{"formula": "Co-Ir compound Co3Ir", "sg": "No. 12", "xc": "DFT (r2SCAN)", "net magnetization [μB per atom]": 1.53}
{"formula": "hafnium aluminum carbide (Hf5Al3C)", "sg": "No. 193", "xc": "DFT (r2SCAN)", "net magnetization [μB per atom]": 0.00}
{"formula": "calcium lanthanum platinum telluride (Ca2La12PtTe13)", "sg": "No. 148", "case": "(3-1-24) surface plane", "xc": "RPBE", "H adsorption energy (RPBE) [eV]": -0.45}
{"formula": "Zr-Pb compound ZrPb2", "sg": "No. 180", "case": "(10-10) surface plane", "xc": "DFT (r2SCAN)", "surface energy σ [J/m^2]": 0.84}
{"formula": "B4CoN4Ni3Sr4", "sg": "No. 111", "xc": "DFT (r2SCAN)", "B_0 [GPa]": 120}
{"formula": "Cs3Ir8O16", "sg": "C2/m", "xc": "DFT (r2SCAN)", "density [g cm⁻³]": 7.74, "decomposition energy (negative if stable) [meV/atom]": 77, "cohesive energy (E_coh) [eV/atom]": 4.83, "DOS(E_F) [per eV per atom]": 0.65}
{"formula": "gallium tin selenide (Ga4SnSe7)", "sg": "No. 7", "xc": "hybrid DFT (HSE06)", "calculated lowest direct bandgap [eV]": 2.72, "calculated band gap with SOC [eV]": 2.58, "measured": "band gap = 2.55 eV (monoclinic, single crystal), band gap = 2.55 eV"}
{"formula": "chalcopyrite MgSnAs2", "sg": "I-42d", "xc": "DFT (r2SCAN)", "net magnetization [μB per atom]": 0.00}
{"formula": "Ta-Ir-Pd compound TaIr3Pd2", "sg": "No. 99", "xc": "DFT (r2SCAN)", "volume [Å³ per atom]": 14.9}
{"formula": "LiInSe2", "sg": "I41/amd", "xc": "DFT (r2SCAN)", "density [g cm⁻³]": 5.27, "decomposition energy (negative if stable) [meV/atom]": 103, "cohesive energy (E_coh) [eV/atom]": 3.21, "measured": "LiInSe2 (orthorhombic, Pna21): density = 4.47 g/cm³"}
{"formula": "AcAlO6SrTi", "sg": "No. 131", "case": "(100) surface plane", "xc": "DFT (r2SCAN)", "surface energy σ [J/m^2]": 1.68}
{"formula": "BaAlGeN3", "sg": "Cc", "case": "(010) surface", "xc": "DD-RSH-CAM, as a correction to r2SCAN", "ionisation potential of the most stable crystal face calculated with DD-RSH-CAM [eV]": 5.09, "electron affinity (EA) from the DD-RSH-CAM hybrid functional [eV]": 0.44}
{"formula": "BiBrCdO2", "sg": "No. 11", "xc": "r2SCAN+D4", "net magnetization [μB per atom]": 0.00}
{"formula": "LaNO2Si", "sg": "No. 15", "xc": "hybrid DFT (HSE06)", "calculated band gap [eV]": 5.27}
{"formula": "BO4Rb3", "sg": "No. 14", "case": "(001) surface plane", "xc": "DFT (r2SCAN)", "surface energy σ [J/m^2]": 0.29}
{"formula": "nickel tantalum tungsten oxide (NiTaWO6)", "sg": "No. 102", "xc": "DFT (r2SCAN)", "net magnetization [μB per atom]": 0.00}
{"formula": "vanadium fluoride (VF5)", "sg": "No. 62", "xc": "r2SCAN+rVV10", "volume [Å³ per atom]": 13.0, "measured": "volume = 14.16 Å³/atom (diffraction)"}
{"formula": "Zr-In compound Zr3In", "sg": "No. 51", "xc": "DFT (r2SCAN)", "volume [Å³ per atom]": 22.4, "measured": "Zr3In (Pm-3m): volume = 22.18 Å³/atom (diffraction)"}
{"formula": "xenotime-type AsO4Sc", "xc": "QSGW", "QSGW direct band gap [eV]": 8.29}
{"formula": "B2HfO5", "sg": "No. 60", "xc": "DFT (r2SCAN)", "modulus of elasticity in shear [GPa]": 42, "Young's modulus (Y) [GPa]": 108}
{"formula": "Ti-Rh-Zn compound TiRhZn", "sg": "No. 164", "xc": "DFT (r2SCAN)", "formation energy per atom [eV/atom]": -0.64}
{"formula": "Cs2HgSnS4", "sg": "P21/c", "xc": "r2SCAN+rVV10", "decomposition energy (negative if stable) [meV/atom]": 33}
{"formula": "potassium lanthanum silver telluride (KLa2AgTe4)", "sg": "No. 10", "xc": "DFT (r2SCAN)", "ε_∞ (r2SCAN)": 6.82}
{"formula": "V-Ru compound V2Ru", "sg": "No. 139", "xc": "DFT (r2SCAN)", "modulus of elasticity in shear [GPa]": 113, "Young's modulus (Y) [GPa]": 296}